Calculated properties

Task: estimate the LDA result for delafossite PdCoO$_{2}$ (space group R$\bar{3}$m) (uniaxially strained by +2% along [0001], zero transverse strain).
Answer: density of states within about 0.2 eV of the Fermi level 0.280 states/eV per atom and mean Fermi velocity 3.332 10⁵ m/s

Q: What does HSE06 give for Ag3 Au1 K4 S8 Zr2 (space group C2) (uniaxially strained by -0.8% along [001])?
A: The calculated smallest direct gap is 2.653 eV.

Q: What does PBEsol give for intermetallic Ta$_{3}$Zr$_{2}$Fe$_{2}$ (space group C2/m) (ε$_{biax}$ = +1.2% in the (001) plane)?
A: The density of states within about 0.2 eV of the Fermi level is 0.969 states/eV per atom, the energy relative to the unstrained cell is 2.515 meV/atom and the mean in-plane stress, positive in tension is 1.730 GPa.

Task: estimate the WC result for the beryllium zinc telluride BeZnTe$_{2}$ (space group P$\bar{4}$m2) ((001) biaxial strain, ε$_{∥}$ = +1.5%, ε$_{⊥}$ = 0).
Answer: calculated smallest direct gap 1.970 eV

Q: What does r2SCAN give for intermetallic Zr$_{8}$V (space group I4/mmm)?
A: The volume is 22.0 Å³/atom.

Q: What does rev-vdW-DF2 give for silver antimony sulfide (space group Pma2)?
A: The volume is 21.8 Å³/atom.
In experiments on AgSbS2 (C2/c), the volume is 23.17 Å³/atom (diffraction).

Task: estimate the r2SCAN result for the strontium nickel bromide SrNiBr$_{6}$ (space group R$\bar{3}$).
Answer: energy of formation -1.12 eV/atom

Q: What does LAK give for intermetallic Hf$_{2}$Ti$_{2}$Al$_{3}$ (space group P6/mmm) (uniaxially strained by -1.5% along [1$\bar{1}$00])?
A: The density of states within about 0.2 eV of the Fermi level is 0.415 states/eV per atom.

Task: estimate the EV93 result for Al1 As1 Ga6 P6 (space group R3m).
Answer: hole mass (harmonic mean over directions) 0.296 m_e

Task: estimate the PBEsol result for the lithium magnesium cadmium oxide Li$_{9}$Mg$_{2}$CdO$_{3}$ (space group P$\bar{3}$m1).
Answer: lowest optical phonon at the zone centre (negative if imaginary) 69.03 cm⁻¹

Q: What does PET-OMat-S (machine-learned potential) give for Co2 S2 Se1 Sn1 (space group C2/m)?
A: The volume is 17.3 Å³/atom.

Q: What does vdW-DF2 give for Cr1 O8 Rb1 Te2 (space group P$\bar{3}$) (remark: doubtful: it relaxed to a cell whose proportions differ from the given one's by over 8%)?
A: The volume is 17.6 Å³/atom.

Task: estimate the AM05 result for the tantalum cobalt nickel silicide Ta$_{2}$CoNiSi$_{4}$ (space group Pm).
Answer: calculated band gap 0.00 eV

Task: estimate the MACE-MPA-0 (machine-learned potential) result for Pb4CdTe5 (space group I4/mmm).
Answer: energy of formation -0.40 eV/atom

Task: estimate the LDA result for barium bismuthate (space group Pm$\bar{3}$m) (at 16 GPa).
Answer: volume 14.6 Å³/atom
When BaBiO3 (C2/m) at ambient pressure is measured, the volume is 16.51 Å³/atom (diffraction).

Task: estimate the GLLB-SC result for the potassium thallium oxide KTlO (space group C2/m) (uniaxially strained by +1.6% along [100], zero transverse strain).
Answer: hole mass (harmonic mean over directions) 1.848 m_e

Task: estimate the HLE17 result for AgInSe2 (space group P42/m) (+0.5% uniaxial strain along [100]).
Answer: mean electron mass 0.56 m_e

Task: estimate the HSEsol result for Hg3Cd3SSe5 (space group P3m1).
Answer: calculated band gap 0.45 eV

Task: estimate the HSE06+D3(BJ) result for the platinum tin niobium sulfide PtSn$_{2}$Nb$_{2}$S$_{10}$ (space group P$\bar{3}$m1) (remark: doubtful: it includes the strain energy of another functional's geometry).
Answer: energy of formation -0.76 eV/atom

Q: What does BEEF-vdW give for intermetallic Pd$_{2}$Al (space group P6$_{3}$/mmc)?
A: The density of states within about 0.2 eV of the Fermi level is 0.306 states/eV per atom.

Task: estimate the r2SCAN result for CoPtRu₂Al₄ (space group P4mm).
Answer: energy of formation -0.77 eV/atom

Task: estimate the AM05 result for O9 Pb3 Sn1 Ti1 Zr1 (space group Cm).
Answer: mean electron mass 0.38 m_e

Task: estimate the HSE12s result for intermetallic Fe$_{5}$Ni$_{6}$Sn (space group C2/m).
Answer: density of states within about 0.4 eV of the Fermi level 0.281 states/eV per atom, spin polarisation near the Fermi level -22.81 % and largest spin moment on one atom 3.534 μB

Task: estimate the MACE-MPA-0 (machine-learned potential) result for the lead mercury selenide PbHg$_{5}$Se$_{6}$ (space group C2/m).
Answer: lowest optical phonon at the zone centre (negative if imaginary) -33.84 cm⁻¹

Q: What does rev-vdW-DF2 give for the magnesium manganese chloride Mg$_{2}$MnCl$_{6}$ (space group C2/m) (↑↓↑↓ spin stacking of (001) planes)?
A: The largest spin moment on one atom is 4.423 μB and the energy relative to the ferromagnetic start is -0.47 meV per Mn atom.

Task: estimate the HSE06+D3(BJ) result for C$_{26}$H$_{26}$S$_{2}$ (space group P$\bar{1}$) (at 1 GPa).
Answer: volume 8.5 Å³/atom
When C26H26S2 (P-1) at ambient pressure is measured, the volume is 9.44 Å³/atom (120 K, diffraction).

Q: What does HSE06 give for La1 Mn1 N1 Si1 (space group P4/nmm) (↑↓↑↓ spin stacking of (110) planes)?
A: The net moment is 0.00 μB/atom.

Q: What does r2SCAN give for the manganese boride Mn$_{3}$B$_{4}$ (space group Immm) (remark: doubtful: it includes the strain energy of another functional's geometry)?
A: The energy of formation is -0.37 eV/atom.
In experiments on Mn3B4 (Immm), the formation enthalpy is -236.4 kJ/mol (orthorhombic, 298 K).

Task: estimate the optPBE-vdW result for Ca6Mg2CN (space group P4/mmm) (at 0.5 GPa).
Answer: density of states within about 0.2 eV of the Fermi level 0.920 states/eV per atom

Task: estimate the HSE06 result for intermetallic Ir$_{2}$Co$_{3}$PtAl$_{2}$ (space group Pmmm) (ε$_{biax}$ = -0.5% in the (001) plane).
Answer: density of states within about 0.2 eV of the Fermi level 0.252 states/eV per atom, spin polarisation near the Fermi level -24.59 % and largest spin moment on one atom 2.147 μB

Task: estimate the rVV10 result for C$_{18}$H$_{4}$F$_{4}$N$_{4}$Te$_{4}$ (space group P$\bar{1}$).
Answer: volume 13.8 Å³/atom

Task: estimate the r2SCAN result for the gold zinc germanide Au$_{4}$Zn$_{4}$Ge (space group I4/mmm).
Answer: density 12.83 g/cm³, mean distance to the nearest neighbour 2.772 Å, lattice constant a 8.571 Å, lattice constant c 3.955 Å and mean distance from the Zn site to its 12 nearest neighbours 2.819 Å